With AM05, we obtain for trigonal Mg$_2$O$_4$Si (#164) ((0001) biaxial strain, ε = +2%) a computed bandgap energy of 4.71 eV. Experiment gives unstrained Mg2O4Si (forsterite, Pnma) a band gap of 7.8 eV.
With hybrid DFT (HSE06), we obtain for BaSrScSbO6 (Cm) a computed bandgap energy of 5.63 eV.
With WC, we obtain for rhombohedral CoHfNiSi$_3$ (#160) (pressure: 6 GPa) a computed bandgap energy of 0.00 eV.
Calculations on rhombohedral CdGe$_3$I$_8$ (#166) with rVV10 yield a computed bandgap energy of 1.51 eV.
Calculations on LaCu2BiO2Se2 (P4mm) (+1% biaxial strain in the (100) plane) with LC-ωPBE yield a computed bandgap energy of 5.34 eV.
With DD-RSH-CAM, we obtain for SrWO4 (P2/c) a computed bandgap energy of 6.01 eV.
With AM05, we obtain for tetragonal Al$_3$Rh$_2$Ti (#123) ((001) biaxial strain, ε = +1.5%) a computed bandgap energy of 0.00 eV.
Calculations on half-Heusler AuScSn (#216) (pressure: 2 GPa) with DFT (r2SCAN) yield a computed bandgap energy of 0.24 eV.
With HISS, we obtain for orthorhombic Hf$_2$N (#58) a computed bandgap energy of 0.00 eV.
With WC, we obtain for tetragonal Pb$_5$SSe$_3$Te (#107) (ε_[001] = -2.25%, uniaxial) a computed bandgap energy of 0.20 eV.
With PBEsol+D3(BJ), we obtain for rhombohedral Br$_2$Mg (#166) a computed bandgap energy of 4.29 eV. Experimentally, Br2Mg (P-3m1) has a band gap of 8.2 eV.
Calculations on γ-CsI$_3$Pb (biaxially strained by +1% in the (001) plane, cell otherwise fixed) with optPBE-vdW yield a computed bandgap energy of 2.51 eV.
With DFT (PBEsol), we obtain for orthorhombic O$_6$V$_2$Zn (#38) ((001) biaxial strain, ε = +2%) a computed bandgap energy of 1.62 eV. In experiments on unstrained O6V2Zn (C2/m), the band gap is 2.09 eV (powder, diffuse reflectance).
Calculations on cubic HfK$_2$O$_6$Ru (#225) with hybrid DFT (HSE06) (remark: doubtful: the cells may be in different spin or electronic states, so their differences needn't come from the stated change) yield a computed bandgap energy of 0.00 eV.
Calculations on monoclinic Ga$_4$O$_7$Sr (#15) with N12-SX yield a computed bandgap energy of 4.61 eV.
Calculations on trigonal BaLi$_2$Se$_2$ (#164) with DFT-LDA yield a computed bandgap energy of 2.31 eV.
Calculations on L12 ZrRh3 (Pm-3m) (+3.6% biaxial strain in the (111) plane) with SCAN yield a computed bandgap energy of 0.00 eV.
Calculations on tetragonal AlYZr$_2$ (#123) with hybrid DFT (HSE06) yield a computed bandgap energy of 0.00 eV.
With DFT (r2SCAN), we obtain for monoclinic Cu$_3$Ga$_2$O$_6$Sc (#12) a computed bandgap energy of 1.74 eV.
Calculations on monoclinic At$_6$GaIn (#5) with optB86b-vdW yield a computed bandgap energy of 0.60 eV.
With HISS, we obtain for Y6Co4NiPd (I4/mmm) (+1.2% uniaxial strain along [100]) a computed bandgap energy of 0.00 eV.
Calculations on hexagonal GeSe$_2$ (#186) with optB88-vdW yield a computed bandgap energy of 0.00 eV. As measured, GeSe2 (amorphous) has an optical gap of 2.1 eV (298 K).
Calculations on AgCdInS3 (Cm) with DFT (PBEsol) (remark: doubtful: the gap is so narrow that the bands may be crossed or inverted) yield a computed bandgap energy of 0.10 eV.
With r2SCAN+D3(BJ), we obtain for orthorhombic GeO$_2$ (#33) a computed bandgap energy of 4.36 eV. In the lab, GeO2 (rutile, P42/mnm) shows a band gap of 4.68 eV (10 K, optical absorption).
Calculations on NiMn (R-3m) with hybrid DFT (HSE06) yield a computed bandgap energy of 0.00 eV. In experiments on NiMn (L1_0, P4/mmm), the band gap is 0 eV (a metal, no gap).
With HSE12s, we obtain for Ru2CuAl9 (P-3m1) a computed bandgap energy of 0.00 eV.
Calculations on hexagonal CdSSeZn (#186) with hybrid DFT (HSE06) yield a computed bandgap energy of 2.25 eV. When Cd0.5Zn0.5S0.5Se0.5 (wurtzite, P63mc) is measured, the band gap is 2.43 eV (film, 300 K, optical transmission).
Calculations on antiperovskite Mn$_4$N (#221) with hybrid DFT (HSE06) yield a computed bandgap energy of 0.00 eV.
Calculations on orthorhombic CSi$_7$ (#25) (ε_[010] = +1.2%, uniaxial) with hybrid DFT (HSE06) (remark: doubtful: the run may have ended in a false, metastable or unconverged electronic or spin state) yield a computed bandgap energy of 0.00 eV.
Calculations on monoclinic Cd$_6$SSe$_2$Te$_3$ (#6) with DFT (r2SCAN) yield a computed bandgap energy of 0.88 eV.
With evGW0@PBEsol, we obtain for trigonal AlN$_3$Sc$_2$ (#164) a computed bandgap energy of 1.58 eV.
Calculations on monoclinic O$_3$PbSn (#12) with r2SCANh+SOC yield a computed bandgap energy of 3.03 eV. Experimentally, O3PbSn (Fd-3m) has a band gap of 2.8 eV (powder, UV-vis diffuse reflectance).